First-principles data

Task: estimate the PBE0-D3(BJ) result for gaseous SiH3(iBu).
Answer: Si-H bond length (central atom to ligand) 1.487 angstrom, Si-C bond length (central atom to ligand) 1.878 angstrom, IAO atomic charge at the Si centre 0.62 e and QTAIM charge on the central Si 2.71 e

Task: estimate the PBEsol ΔSCF on r2SCAN+rVV10 geometries result for an N atom (in C9H17HfN2; bonded to 2 C and Hf, and to Si of the surface) of the adsorbed product of the step HfCp(NMe2)3 → Hf(C5H5)(NMe2)2* + NMe2* on unpassivated silicon (100) in the p(2×2) tilted-dimer structure (coverage 0.85 per nm²) (remark: its lab check passed, but had no case like this; the product may have lower forms).
Answer: E_B(N 1s) (adsorbate-free surface E_vac = 0, calibrated to one experimental line) 404.51 eV

Q: What does transition-state theory on optB88-vdW//r2SCAN+rVV10 give for the reaction SiMe2(nBu)(NMe2) → SiMe2(nBu)* + NMe2* (SiMe2(nBu)(NMe2) = butyl(dimethylamino)dimethylsilane) on clean Cu(111) (1.48 nm² cell, gas at 10 Pa) (remark: r2SCAN+rVV10 missed its lab check on sticking probabilities; the product can fall back, so it assumes a further step that takes 1 s; with estimated vibrations)?
A: The log10 of the net rate per site in s⁻¹ at 150 °C, ignoring competing reactions is -11.8, the log10 of the net rate per site in s⁻¹ at 250 °C, ignoring competing reactions is -12.2, the log10 of the net rate per site in s⁻¹ at 350 °C, ignoring competing reactions is -12.8 and the log10 of the net rate per site in s⁻¹ at 450 °C, ignoring competing reactions is -13.3.

Q: What does r²SCAN give for a Ga atom (neighbours O at 1.82, 1.82 and 1.87 Å; nearest metal In at 2.97 Å; 1.96 Å from the defect) with the most spin in its sphere at an O vacancy (charge +1; the missing O was bonded to 2 In and 1 Ga; nearest metals In at 2.0 Å, Ga at 2.0 Å, In at 2.7 Å, Ga at 2.9 Å and Zn at 3.3 Å) in amorphous InGaZnO₄ with a low mass density of 5.53 g cm⁻³ (remark: not checked against measurements; a learned potential made the glass; this method's Ga and In couplings were 30 to 70% too small in two measured radicals; the isotropic part lacks core polarization; this form is never the stable one in HSE06)?
A: The ⁶⁹Ga Fermi-contact hyperfine constant is 876 MHz, the gallium-69 principal hyperfine value of least magnitude is 821 MHz, the ⁶⁹Ga hyperfine principal value (intermediate in magnitude) is 824 MHz and the ⁶⁹Ga hyperfine tensor eigenvalue of greatest magnitude is 983 MHz.

Task: estimate the r²SCAN result for a Ga atom (bonded to 5 O; to 4 O without the defect; 3.89 Å from the defect) at an O vacancy holding one H (charge -1; as H on metal; the missing O was bonded to 3 Ga; nearest metals Ga at 2.1 Å, Ga at 2.2 Å, Ga at 2.3 Å, Ga at 3.1 Å and Ga at 3.7 Å) in In-Ga-O in the amorphous phase (In:Ga at. ratio 1:5) (remark: not checked against measurements; a learned potential made the glass; metals trap two of the electrons, and in HSE06 such forms are almost never as stable as charge +1; includes a lasting rearrangement of the glass; without the cell's charged background, about 0.2 eV higher per unit of positive charge; with the core hole its sign may differ).
Answer: initial-state Ga 1s core-level binding energy shift relative to the Ga average in the defect-free film 0.20 eV and Ga 1s binding energy shift without final-state effects, relative to the same atom in the absence of the defect -0.16 eV

Task: estimate the ωB97X-D3(BJ) result for gaseous Ti(SiMe3)Cl3⁺ (doublet, rearranged, cation of: trichloro(trimethylsilyl)titanium).
Answer: vibrational zero-point energy 3.191 eV

Q: What does DD-r2SCAN give for an interstitial O atom (Oᵢ) in 4H-SiC [P6₃mc, #186] (net spin 1 μB at charge -1 and 0 μB at charge -2, in a metastable form at charge -1) (remark: one charge is never the lowest (negative U); such values missed their lab check)?
A: The emission linewidth at 0 K for electron capture by the -1 charge state is 0.66 eV.

Task: estimate the ωB97M-V//ωB97X-D3(BJ) result for gaseous CHF2O (name: difluoromethoxy radical).
Answer: proportion of O 2p character in the vertically ionised molecular orbital 84 %, proportion of F 2p character in the vertically ionised molecular orbital 14 % and r_rms of the orbital vacated on vertical ionisation 1.1 angstrom

Task: estimate the rev-vdW-DF2 result for CH3CC adsorbed on Si-terminated MnP-type RhSi(011) (axes b < a < c).
Answer: shortest C-Si distance (adsorbate C, surface Si) 1.79 angstrom, shortest C-Rh distance (adsorbate C, surface Rh) 2.14 angstrom, largest C-C bond length inside the adsorbate 1.49 angstrom and C-H bond length of the adsorbed species 1.10 angstrom

Task: estimate the rev-vdW-DF2 result for Mo₄P₃ [Pnma, #62].
Answer: volume per atom 14 Å^3/atom
Experimentally, Mo4P3 (Pnma) has a volume of 14.33 Å³/atom (diffraction).

Task: estimate the r2SCAN ΔSCF on r2SCAN+rVV10 geometries result for a Cl atom (in Cl2P; bonded to P, and to Ni of the surface) of reacted PCl3 (split into Cl2P (on Ni and Si) and Cl (on Si)) on bare Pnma-NiSi(010) (shortest cell edge along b) (coverage 0.89 per nm²) (remark: its lab check passed, but had no case like this; the thin slab distorts; the surface is metastable, as it has a lower form; other products may be lower).
Answer: Cl 2p3/2 core-level binding energy relative to E_F (calibrated against one experimental peak) 199.41 eV

Q: What does ωB97X-D3(BJ) give for gaseous VOBr⁻ (quartet, anion of: bromooxovanadium)?
A: The Hirshfeld charge q(V) is -0.04 e, the Hirshfeld charge q(O) is -0.53 e, the Hirshfeld charge q(Br) is -0.43 e, the spin population (Hirshfeld) of the vanadium atom is 3.04, the spin population (Hirshfeld) of the oxygen atom is -0.09 and the spin population (Hirshfeld) of the bromine atom is 0.05.

Task: estimate the rev-vdW-DF2 result for the (110) surface of TiSi2 [Fddd] (outer planes as cut: Si2/Si2/Ti2/Si2 at depths of 0.0/0.7/1.4/2.1 Å, axes: 4.8 × 8.3 × 8.5 Å) (remark: not checked against measurements).
Answer: work function φ 4.5 eV
In experiments on TiSi2 (Fddd), the work function is 4 eV.

Task: estimate the GGA-PBEsol result for the Σ17 (223) twin boundary in B20 CoSi (remark: not checked against measurements; a lower structure may exist; may not be converged).
Answer: work of separation of the interface 4.12 J m⁻²

Task: estimate the r2SCAN+rVV10 on rev-vdW-DF2 geometries result for an ordered monolayer of the phosphonic acid C11H25O3P (R-PO(OH)2 → RPO3H* + H*, R = undecyl, H* on a surface anion) on bare m-HfO₂(-111) surface (2.29 molecules per nm², 1 per cell) (remark: not checked against measurements; protons moved, so the layer isn't quite the equation's product).
Answer: energy change per molecule on reaction of the gas with the uncoated surface (negative if energy is released) -4.77 eV

Q: What does ωB97X-D3(BJ) give for gaseous SiCl2(NMe2) (name: dichloro(dimethylamido)silicon)?
A: The Hirshfeld charge q(Si) is 0.30 e, the q_Hirshfeld per Cl atom is -0.12 e, the Hirshfeld charge of the dimethylamido group is -0.05 e, the spin population (Hirshfeld) of the silicon atom is 0.62, the Hirshfeld spin population on each Cl atom is 0.11 and the Hirshfeld ρ_spin(NMe₂) is 0.16.

Q: What does HSE06 give for a Fe dopant on a Ga site (Fe_Ga) in alpha-GaN (charge 0, spin 5/2, about C3v symmetry, nucleus: Ga with 4 N at 1.94 to 1.95 Å, 3.19 Å from the atom with the most spin, mean of 6 alike)?
A: The N↑ − N↓ in the atom's Voronoi cell is 0.009 electrons, the site-projected net spin of s character (PAW sphere) is 0.002 electrons, the net p-electron spin within the atom's projector augmented-wave sphere is 0.004 electrons and the d contribution to the site's PAW-sphere spin magnetisation is 0.004 electrons.

Q: What does rev-vdW-DF2 give for the reaction CH₂CCHC* + O* → CHCCHC* + OH* on the Ru(0001) surface?
A: The C-H bond length in the transition state (breaking bond) is 1.47 angstrom, the H-O separation at the saddle point for the nascent bond is 1.30 angstrom, the ν‡ (magnitude of the imaginary frequency, fixed slab) is 1581 cm-1, the net atomic Bader charges summed over the adsorbate in the transition state is -1.56 e and the change in forward activation energy on including zero-point energy is -0.16 eV.

Task: estimate the a collision-limit estimate on ωB97M(2)//PBE0-D3(BJ) result for the gas-phase reaction Ag(hfac)(NH3) → Ag(hfac) + NH3 (hfac: hexafluoroacetylacetonato) (remark: not checked against measurements).
Answer: log10 of an upper bound on the high-pressure rate constant in s⁻¹ at 200 °C 4.8, log10 of an upper bound on the high-pressure rate constant in s⁻¹ at 300 °C 6.9 and log10 of an upper bound on the high-pressure rate constant in s⁻¹ at 400 °C 8.4

Task: estimate the ωB97M-V//ωB97X-D3(BJ) result for the gas-phase dissociative electron attachment e⁻ + tBu-dad → (CH3)3CNCHCHNC(CH2)(CH3)2⁻ (rearranged) + H (parent molecule: 1,4-di-tert-butyl-1,4-diazabutadiene) (remark: not checked against measurements).
Answer: 0 K thermochemical threshold energy 2.48 eV

Task: estimate the GGA-PBEsol result for Ge-alloyed polar Pca2₁ Hf₀.₅Zr₀.₅O₂ with Ge on 6.25% of cation sites (clamped to the polar phase's (111) plane at -2% biaxial strain, in its own lowest orientation, one quasi-random Hf15Zr15Ge2O64 cell) (remark: not checked against measurements).
Answer: relative energy with respect to the ferroelectric Pca2_1 film 0.0 meV per formula unit

Task: estimate the PBE0-D3(BJ)//ωB97X-D3(BJ) result for the gas-phase dissociative ionization e⁻ + Cu(acac)(PH3) → Cu(acac)⁺ + PH3 + 2 e⁻ (acac: acetylacetonato) (remark: not checked against measurements; the double hybrid and the other functionals disagree).
Answer: 0 K thermochemical threshold energy 8.91 eV

Task: estimate the GGA-PBEsol result for off-center Cl on Pt's site in PtSi [Pnma, #62] (remark: not checked against measurements; the crystal distorts easily, so it may depend on the cell; may depend on the cell's size).
Answer: formation energy above that of the most favorable Cl site, at the Pt-rich extreme where the formation energy of a native defect falls to zero 1.41 eV, formation energy above that of the most favorable Cl site, at the Si-rich extreme where the formation energy of a native defect falls to zero 0.00 eV and formation energy above that of the most favorable Cl site, for chemical potentials at the middle of their allowed range 0.45 eV

Task: estimate the r²SCAN result for an O atom (neighbours Ga at 1.91 Å (which has 5 O), Ga at 1.93 Å (4 O), In at 2.21 Å (6 O), In at 2.35 Å (5 O); 2.06 Å from the defect) at an O vacancy (charge +2; the missing O was bonded to 1 In and 2 Ga; nearest metals In at 1.9 Å, Ga at 2.0 Å, Ga at 2.1 Å, In at 3.3 Å and In at 3.4 Å) in In-Ga-O in the amorphous phase (In:Ga at. ratio 1:2) (remark: not checked against measurements; a learned potential made the glass; includes a lasting rearrangement of the glass; without the cell's charged background, about 0.2 eV higher per unit of positive charge; with the core hole its sign may differ).
Answer: initial-state O 1s core-level binding energy shift relative to the O average in the defect-free film 0.94 eV and O 1s binding energy shift without final-state effects, relative to the same atom in the absence of the defect 1.02 eV